DFT results

We ran r²SCAN+rVV10 on LiAuI2 (C2/c) and found that its V/N is 31.5 Å3/atom.

We ran r2SCAN on AgSeF5 (Fmm2) and found that its electron DOS mass is 6.27 mₑ, its effective electron mass mn* in the direction of lowest mass is 2.06 mₑ, its largest principal value of the conduction-band effective mass tensor is 7.47 mₑ, its energy separation to the next conduction band at the CBM is 2.07 eV, its r²SCAN hole DOS mass mdh is 3.37 mₑ and its hole effective mass in the lightest direction is 1.19 mₑ.

We ran r²SCAN+D4 on BiSbSe2S (P3m1) and found that its V/N is 27.8 Å3/atom.

We ran r²SCAN+rVV10 on NaAuBi (F-43m) and found that its V/N is 25.3 Å3/atom.

We ran r²SCAN+rVV10 on MoGeAs (C2/m) and found that its V/N is 16.7 Å3/atom.

When K2Pb2O3 (R32) is calculated with r2SCAN, the ρ_calc is 5.68 g/cc and the E_coh is 3.65 eV per atom. As measured, K2Pb2O3 (cubic, I213) has a density of 5.98 g/cm³.

We ran r2SCAN on Ti3CuC2 (P-3m1) and found that its V/N is 12.0 Å3/atom.

When Zr3BeC3 (R3m) is calculated with PBE, the formation energy per atom is -0.74 eV per atom.

When Hg2GeSe4 (I-4) is calculated with r²SCAN+rVV10, the maximum eigenvalue of the hole effective-mass tensor is 0.68 mₑ, the splitting between the top two valence bands at the VBM is 0.00 eV, the minimum CB to CB+1 separation ΔE_min around the CBM is 1.51 eV and the closest approach in energy of the top valence band to the next lower band around the VBM is 0.00 eV.

We ran PBEsol on CuS (Amm2) and found that its V/N is 16.2 Å3/atom. As measured, CuS (P63/mmc) has a volume of 16.96 Å³/atom (295 K, diffraction).

We ran r²SCAN+rVV10 on Sr3BiN (Pm-3m) and found that its total (electronic + ionic) dielectric constant is 27.9.

When Ba2HfSnO6 (Fm-3m) is calculated with r2SCAN, the maximum eigenvalue of the hole effective-mass tensor is 2.02 mₑ, the splitting between the top two valence bands at the VBM is 0.00 eV, the minimum CB to CB+1 separation ΔE_min around the CBM is 0.53 eV and the closest approach in energy of the top valence band to the next lower band around the VBM is 0.00 eV.

When MgRh2Al (P4/mmm) is calculated with phonons alone in r²SCAN, at 300 K, the electron MFP at room temperature from r²SCAN is 40.0 nm.

We ran r²SCAN+rVV10 on AlS (P63/mmc) and found that its maximum eigenvalue of the hole effective-mass tensor is 5.11 mₑ, its splitting between the top two valence bands at the VBM is 1.09 eV, its minimum CB to CB+1 separation ΔE_min around the CBM is 0.24 eV and its closest approach in energy of the top valence band to the next lower band around the VBM is 0.67 eV.

When MgRu4Si3 (P4/mmm) is calculated with r2SCAN, the magnetic moment is 0.00 μB per atom.

We ran r²SCAN, for the best-conducting or the mean polarisation on Zr2SeS2 (Immm) and found that its energy of the lowest-lying plasmon mode for the most conducting or the mean polarization is 2.03 eV.